{"compound": "Li-Zn compound LiZn", "space_group": "Cmmm, #65", "method": "PBEsol", "density of states N(E) averaged over approximately EF ± 0.4 eV [states/eV per atom]": 0.316, "configurational energy (Fd-3m ordering taken as zero) [meV atom⁻¹]": 70.47}
{"compound": "GaNbC2", "space_group": "P63mc", "method": "PBE", "bulk modulus [GPa]": 152}
{"compound": "CdBaAsF", "space_group": "P4/nmm, #129", "method": "r2SCAN", "V/N [A^3/atom]": 23.6}
{"compound": "breithauptite (nickel antimonide)", "space_group": "P63/mmc, #194", "system": "+2% [0001] uniaxial strain", "method": "LDA", "lowest q = 0 optical phonon frequency ν_opt (minus sign if imaginary) [cm-1]": 138.4}
{"compound": "Zr-Nb-Cu compound ZrNbCu2", "space_group": "Amm2, #38", "method": "PBE", "density of states N(E) averaged over approximately EF ± 0.2 eV [states/eV per atom]": 0.982, "Fermi velocity averaged over the Fermi surface [10⁵ m/s]": 1.883}
{"compound": "thorium bismuth nitride (Th2BiN2)", "space_group": "I4/mmm, #139", "system": "2 GPa", "method": "r2SCAN", "unit cell dimension a [Å]": 4.046, "c-axis length [Å]": 13.94, "calculated density [g cm⁻³]": 10.20, "mean nearest-neighbor separation [Å]": 2.601, "min. Bi–1NN distance [Å]": 3.692, "distance from bismuth to the furthest atom in its first coordination sphere [Å]": 4.046, "measured": "Th2BiN2 ((Na,Bi)2O2Cl type, I4/mmm) at ambient pressure: a = 4.075, c = 13.62 Å; Th2BiN2 ((Na0.25Bi0.75)2O2Cl type, I4/mmm) at ambient pressure: density = 10.3 g/cm³ (X-ray density)"}
{"compound": "Ba2SbTaO6", "space_group": "P4/mmm, #123", "method": "PET-OMat-S (machine-learned potential)", "remark": "without LO-TO splitting", "highest optical phonon frequency at Γ [cm-1]": 629}
{"compound": "cobalt hafnium niobium silicide (Co4HfNbSi4)", "space_group": "Cmmm, #65", "system": "(010) plane strained biaxially by +2.4%, remaining dimensions unchanged", "method": "PBE+SOC", "density of states N(E) averaged over approximately EF ± 0.2 eV [states/eV per atom]": 0.615}
{"compound": "indium aluminum antimonide (InAlSb2)", "space_group": "P3m1, #156", "system": "+1% [11-20] uniaxial strain", "method": "PBEsol", "electron effective mass [mₑ]": 0.04}
{"compound": "InGaAsSb", "space_group": "Pm", "method": "PBE", "V/N [A^3/atom]": 29.9}
{"compound": "lithium hafnium phosphide (Li5HfP3)", "space_group": "C2/c, #15", "system": "(001) in-plane biaxial strain of -2.4%", "method": "PBE0@PBE", "calculated band gap [eV]": 2.34}
{"compound": "niobium molybdenum nitride (NbMo3N4)", "space_group": "P2/m, #10", "method": "PET-MAD-S 1.6 (machine-learned potential)", "lowest q = 0 optical phonon frequency ν_opt (minus sign if imaginary) [cm-1]": -216.6}
{"compound": "Ga8P7Sb", "space_group": "Cm, #8", "system": "+1.5% [010] uniaxial strain", "method": "PBE", "mh* (harmonic average over directions) [mₑ]": 0.204, "strain-induced change in total energy [meV atom⁻¹]": 1.759, "uniaxial tensile stress (negative in compression) [GPa]": 1.770}
{"compound": "wurtzite zinc sulphide", "space_group": "P63mc, #186", "system": "+0.5% [0001] uniaxial strain", "method": "PET-OMAD-S (machine-learned potential)", "strain-induced change in total energy [meV atom⁻¹]": 0.184, "uniaxial tensile stress (negative in compression) [GPa]": 0.622}
{"compound": "GaInAsBi", "space_group": "R3m, #160", "method": "PW91", "E_form [eV per atom]": -0.13}
{"compound": "SnGe3S2Se2", "space_group": "Pm, #6", "system": "-2.4% [010] uniaxial strain", "method": "rev-vdW-DF2", "unit cell dimension a [Å]": 4.442, "length of lattice vector b [Å]": 3.780, "c-axis length [Å]": 11.02, "calculated density [g cm⁻³]": 5.014, "mean nearest-neighbor separation [Å]": 2.501, "min. Ge–1NN distance [Å]": 2.419}
{"compound": "3C-germanium carbide", "system": "(110) in-plane biaxial strain of -2.25%", "method": "PBEsol", "electron effective mass [mₑ]": 0.32}
{"compound": "lead hafnium titanium oxide (Pb2HfTiO6)", "space_group": "I4/m, #87", "method": "PBEsol", "remark": "doubtful", "mh* (harmonic average over directions) [mₑ]": 0.657}
{"compound": "As2SeS2", "system": "sheet, +2% biaxial strain in its plane", "method": "BLYP", "electron effective mass [mₑ]": 1.42}
{"compound": "CoBiO2F2", "space_group": "C2/c, #15", "method": "PBE+U", "net spin moment [Bohr magnetons per atom]": 0.00}
{"compound": "Al3Ga2P2As3", "space_group": "R3m, #160", "system": "uniaxial [1-100] strain of +3%, laterally clamped", "method": "PBEsol", "electron effective mass [mₑ]": 0.12}
{"compound": "titanium niobium silicide (TiNbSi2)", "space_group": "Immm, #71", "system": "(001) in-plane biaxial strain of +0.5%", "method": "PBEsol", "V/N [A^3/atom]": 14.9}
{"compound": "MgBaTe2O7", "space_group": "Ama2, #40", "system": "+1.5% [100] uniaxial strain", "method": "r2SCAN", "unit cell dimension a [Å]": 5.656, "length of lattice vector b [Å]": 15.14, "c-axis length [Å]": 7.292, "calculated density [g cm⁻³]": 5.624, "mean nearest-neighbor separation [Å]": 1.994, "min. O–1NN distance [Å]": 1.856, "measured": "MgBaTe2O7 (Ama2): a = 5.558, b = 15.215, c = 7.307 Å (296 K, diffraction, on the paper's own axes)"}
{"compound": "YNbO4", "space_group": "P-4m2", "method": "PBEsol", "V/N [A^3/atom]": 11.3, "measured": "YNbO4 (C2/c): volume = 12.36 Å³/atom (diffraction)"}
{"compound": "Ti2SrGeO6", "space_group": "P4/mmm, #123", "system": "6 GPa", "method": "WC", "calculated minimum direct energy gap [eV]": 2.239}
{"compound": "indium gallium aluminum antimonide (InGa2AlSb4)", "space_group": "Cm, #8", "method": "MACE-MPA-0 (machine-learned potential)", "remark": "without LO-TO splitting", "highest optical phonon frequency at Γ [cm-1]": 285}
{"compound": "bismuth arsenide (BiAs6)", "space_group": "C2/m, #12", "method": "SCAN", "density of states N(E) averaged over approximately EF ± 0.2 eV [states/eV per atom]": 0.443}
{"compound": "body-centered cubic nickel", "method": "PBE", "net spin moment [Bohr magnetons per atom]": 0.57, "measured": "Ni (bcc, Im-3m): saturation moment per atom = 0.52 μB (film, grown on GaAs(100), thickness up to 3.5 nm)"}
{"compound": "tetragonal SRO", "space_group": "I4/mcm, #140", "method": "PW91", "net spin moment [Bohr magnetons per atom]": 0.35, "measured": "SrRuO3 (orthorhombic perovskite, Pnma): saturation moment per atom = 0.32 μB (single crystal, magnetization)"}
{"compound": "germanium (Ge)", "system": "sheet", "method": "PET-MAD-S 1.6 (machine-learned potential)", "average in-plane Young's modulus of the sheet [N/m]": 49.82}
{"compound": "InBa2SbSe5", "space_group": "Cmc21, #36", "system": "(001) in-plane biaxial strain of +1.5%", "method": "PBE+D3", "calculated band gap [eV]": 0.72, "measured": "unstrained InBa2SbSe5 (Cmc21): band gap = 1.92 eV (powder)"}
{"compound": "lithium silver zinc germanide (Li4Ag2ZnGe)", "space_group": "R3m, #160", "system": "uniaxial [0001] strain of +1.5%, laterally clamped", "method": "SevenNet-0 (machine-learned potential)", "strain-induced change in total energy [meV atom⁻¹]": 0.788, "uniaxial tensile stress (negative in compression) [GPa]": 1.019}